Rb2PdTe2 (space group Immm) by r2SCAN+rVV10 → cell volume per atom 35 Å^3/atom
GdBi2O4I (space group P4/mmm, #123) by r2SCAN → cell volume per atom 19 Å^3/atom [experimental value: volume 18.45 Å³/atom (diffraction)]
NaCrSe2 (space group R-3m, #166) by r2SCAN → cell volume per atom 21 Å^3/atom [experimental value: volume 20.50 Å³/atom (300 K, diffraction)]
Ga5P3Se2S (space group Pmm2, #25) by r2SCAN → cell volume per atom 22 Å^3/atom
Eu2GeS4 (space group P2_1, #4) by r2SCAN → cell volume per atom 25 Å^3/atom [experimental value: Eu2GeS4 (P21/m): volume 24.56 Å³/atom (diffraction)]
BaN (space group C2/m, #12) by r2SCAN+rVV10 → cell volume per atom 24 Å^3/atom
Ca3Ga2O6 (space group I4/mmm, #139) by r2SCAN → cell volume per atom 12 Å^3/atom
Ag2HgSiTeS3 (space group Cm, #8) by r2SCAN+rVV10 → cell volume per atom 24 Å^3/atom